Mg2Cd4S3Se3 (P3m1) (-1% biaxial strain in the (0001) plane) was studied in r²SCAN0, where its computed band gap equals 2.95 eV.
Within B3LYP, Al<sub>2</sub>PSb (P-4m2, No. 115) is found to have a computed band gap of 1.90 eV.
Within HSE06, MoP (P-6m2) (+3% biaxial strain in the (11-20) plane, other dimensions held) is found to have a computed band gap of 0.00 eV. Experimentally, unstrained MoP (P-6m2) has a band gap of 0 eV (a metal, no gap).
Cd4Zn2Al (I4/mmm) was studied in optB86b-vdW, where its computed band gap equals 0.00 eV.
BaPdH<sub>6</sub> (R-3m, No. 166) was studied in HSE06, where its computed band gap equals 3.13 eV.
Within DD-r²SCANH, Li<sub>2</sub>TeSeO<sub>6</sub>F<sub>2</sub> (Cm, No. 8) is found to have a computed band gap of 7.37 eV.
Within LDA, Ni2Sn (P4/nmm) is found to have a computed band gap of 0.00 eV.
Rb<sub>2</sub>CsIrCl<sub>6</sub> (I4/m, No. 87) was studied in SCAN0, where its computed band gap equals 4.89 eV.
V<sub>2</sub>ZnN (P6<sub>3</sub>/mmc, No. 194) (in the Ti<sub>2</sub>ZnN lattice) was studied in AM05, where its computed band gap equals 0.00 eV.
AgHS (Aem2, No. 39) ((100)-plane biaxial strain: +1.5%) was studied in evGW0@PBEsol, where its computed band gap equals 3.28 eV.
La<sub>2</sub>PtS (R-3m, No. 166) was studied in HSE06, where its computed band gap equals 0.00 eV.
Ba<sub>2</sub>CaB<sub>2</sub>O<sub>6</sub> (R-3m, No. 166) was studied in HSE06, where its computed band gap equals 6.00 eV.
VNi<sub>5</sub> (Cmmm, No. 65) was studied in PBEsol, where its computed band gap equals 0.00 eV.
Within r²SCAN, SrPbSe<sub>2</sub> (P4/mmm, No. 123) is found to have a computed band gap of 1.18 eV.
Within PBEsol, HfZrGe<sub>2</sub>O<sub>8</sub> (I-4m2, No. 119) ((100)-plane biaxial strain: +3%) is found to have a computed band gap of 3.82 eV.
Within M06-2X, Sr<sub>2</sub>SeS<sub>2</sub> (C2/m, No. 12) (in the Ba<sub>2</sub>SeS<sub>2</sub> lattice) is found to have a computed band gap of 4.25 eV.
Within r²SCAN+SOC, CuAuSn (I4/mmm, No. 139) is found to have a computed band gap of 0.00 eV.
Within PBEsol, MgLu<sub>2</sub>GeO<sub>6</sub> (R-3, No. 148) is found to have a computed band gap of 4.43 eV.
Ti<sub>6</sub>PtIn (Pm-3, No. 200) was studied in r²SCAN, where its computed band gap equals 0.00 eV.
Within HSE06, Heusler Co<sub>2</sub>FeSi (uniaxial [001] strain of -1.2%) is found to have a computed band gap of 0.00 eV.
Ge2Bi2STe4 (R3m) was studied in HSE06, where its computed band gap equals 0.92 eV.
CoIr<sub>3</sub>Sb<sub>4</sub>TeSe<sub>3</sub> (R3, No. 146) was studied in revPBE0, where its computed band gap equals 2.10 eV.
PtPdCo<sub>2</sub>Ni<sub>2</sub> (Imm2, No. 44) was studied in AM05, where its computed band gap equals 0.00 eV.
Within SCAN0, MgCd2Zn5Te8 (P3m1) is found to have a computed band gap of 2.71 eV.